HSE06+D3 predicts that TlPbI3 (thallium lead iodide) (space group Cmcm, orthorhombic) has an E_f of -0.7 eV atom⁻¹. vdW-DF2 predicts that AgBiP2Se6 (space group R-3) has a V/N of 29 Å³ per atom. Measurements on it find a volume of 25.30 Å³/atom (293 K, diffraction). BLYP gives cubic barium stannate (space group Pm-3m, cubic) a lattice parameter along the a axis of 4.228 Å. In the lab, it shows a = 4.116 Å (cubic). B3LYP gives rock-salt europium telluride a zone-center TO phonon frequency of 91.6 cm^-1. In the lab, EuTe (Fm-3m) shows a zone-centre TO phonon of 102.3 cm⁻¹ (IR measurements). r2SCAN+rVV10 predicts that Eu3S4 (europium(II,III) sulfide) (space group I-43d, cubic) has a V/N of 22 Å³ per atom. Experiment gives it a volume of 20.52 Å³/atom (diffraction). PBE+D3 predicts that Co2TiGa (space group Fm-3m, cubic) has a magnetic moment per atom of 0.2 Bohr magnetons per atom. In experiments on it, the saturation moment per atom is 0.205 μB (L2_1). BLYP predicts that Sn2Ta2O7 (space group Fd-3m, cubic) has a V/N of 14 Å³ per atom. When it is measured, the volume is 13.04 Å³/atom (diffraction). LC-ωPBE gives ZnCo2O4 (space group Fd-3m) (on the r2SCAN+U structure) a computed lowest direct bandgap of 9.35 eV. Experiment gives ZnCo2O4 (Fd-3m) a band gap of 1.3 eV (film, x-ray photoemission and absorption with optical spectroscopy). r2SCAN+D4 predicts that CoP (space group Pnma) has a single-crystal elastic constant C33 of 337 GPa, a single-crystal elastic constant C44 of 112 GPa and a single-crystal elastic constant C66 of 126 GPa. B3LYP predicts that cubic gallium antimonide has a lattice parameter along the a axis of 6.243 Å. When it is measured, a = 6.094 Å (300 K). r2SCAN+D3 predicts that B2 ZrRu (space group Pm-3m) has a lattice parameter along the a axis of 3.244 Å. Measurements on it find a = 3.25 Å (CsCl type). DFT-PBEsol gives theta-copper dialuminide (space group I4/mcm, tetragonal) an E_f of -0.2 eV atom⁻¹. In the lab, CuAl2 (I4/mcm) shows a formation enthalpy of -9.75 kcal/mol (298 K). MS2 predicts that m-lithium zirconate has a V/N of 10 Å³ per atom. r2SCAN0 predicts that Rb5Li6B11O22 (space group C2, monoclinic) (using the r²SCAN-relaxed structure) has a computed band gap of 7.1 eV. r2SCANh gives Bi2WO6 (bismuth tungstate) (space group Pca21, orthorhombic) a lattice parameter along the a axis of 5.469 Å, a lattice parameter b of 16.544 Å and a unit-cell parameter c of 5.495 Å. Experimentally, Bi2WO6 (Pca21) has a = 5.441, b = 16.44, c = 5.47 Å (298 K, powder XRD, on the paper's own axes). RPA gives rock-salt NaF (space group Fm-3m) (on the r2SCAN structure) a compression modulus of 53 GPa. Experimentally, it has a bulk modulus of 51.4 GPa (4.2 K). DFT-PBEsol predicts that CoS2 (cobalt disulfide) (space group Pa-3, cubic) has an isotropic shear modulus of 90.4 GPa, a Young's modulus (isotropic average) of 223 GPa, an isotropic Poisson's ratio of 0.234, a single-crystal elastic constant C11 of 276 GPa, a single-crystal elastic constant C12 of 72.3 GPa and a single-crystal elastic constant C13 of 72.3 GPa. HSEsol gives rock-salt VN (space group Fm-3m) a computed band gap of 1.0 eV. Experiment gives it a band gap of 0 eV (NaCl type, a metal, no gap). HSE06+D3 predicts that HoNiSb (space group F-43m) (remark: 4f levels left out) has a computed band gap of 0.5 eV. Experimentally, HoNiSb (F-43m) has a band gap of 0.15 eV (thermal activation gap). BLYP gives pyrochlore yttrium dititanate an ω_max(Γ) with LO-TO splitting of 734 cm^-1. BEEF-vdW predicts that Tl3AsSe3 (thallium arsenic selenide) (space group R3m, rhombohedral) has an isotropic shear modulus of 3.88 GPa, a Young's modulus (isotropic average) of 10.4 GPa, an isotropic Poisson's ratio of 0.345, a single-crystal elastic constant C11 of 15.6 GPa, a single-crystal elastic constant C12 of 8.0 GPa and a single-crystal elastic constant C13 of 9.3 GPa. In the lab, Tl3AsSe3 (R3m) shows a C11 of 33.9 GPa (acoustic velocity). DFT (LDA) gives Rb4Ge(P2S6)2 (space group C2/c, monoclinic) a computed lowest direct bandgap of 1.92 eV. r2SCANh predicts that alpha-ThC2 (space group C2/c) has a lattice parameter along the a axis of 6.774 Å, a lattice parameter b of 4.200 Å, a unit-cell parameter c of 6.760 Å and an angle between the a and c axes of 102.78 deg. Measurements on it find a = 6.691, b = 4.231, c = 6.744 Å (monoclinic C2/c, powder, on the paper's own axes). r2SCAN0 gives LiNiPO4 (lithium nickel phosphate) (space group Pnma, orthorhombic) an E_f of -2.4 eV atom⁻¹. DFT-PBEsol predicts that fluorite-type strontium chloride has an ε(0) of 8. Experiment gives it a static permittivity of 9.19 (298 K). revTPSS gives USi2 (uranium disilicide) (space group I41/amd, tetragonal) an E_f of -0.4 eV atom⁻¹. As measured, it has a formation enthalpy of -131 kJ/mol (direct-reaction calorimetry). r2SCAN+D4 predicts that LuAu2 (space group I4/mmm, tetragonal) has an E_f of -0.9 eV atom⁻¹. OFR2 predicts that V2GeC MAX phase has a single-crystal elastic constant C33 of 306 GPa, a single-crystal elastic constant C44 of 166 GPa and a single-crystal elastic constant C66 of 82.1 GPa. DFT (r2SCAN) predicts that NiCO3 (space group R-3c) has a spin moment per Ni atom of 1.67 Bohr magnetons. Experiment gives it an ordered moment of 1.9 μB (for Ni, at 4.5 K, by neutron diffraction, on a powder). HSE06+D3 predicts that UO2 (uranium dioxide) (space group Fm-3m, cubic) has a V/N of 13 Å³ per atom. In experiments on it, the volume is 13.63 Å³/atom (diffraction). hybrid DFT (HSE06) predicts that L12 YPt3 has a lattice parameter along the a axis of 4.086 Å. When it is measured, a = 4.075 Å (ordered Cu3Au type). optB86b-vdW gives tetragonal BiOBr (space group P4/nmm) a computed band gap of 2.1 eV. As measured, it has a band gap of 2.65 eV (powder, diffuse-reflectance absorption edge).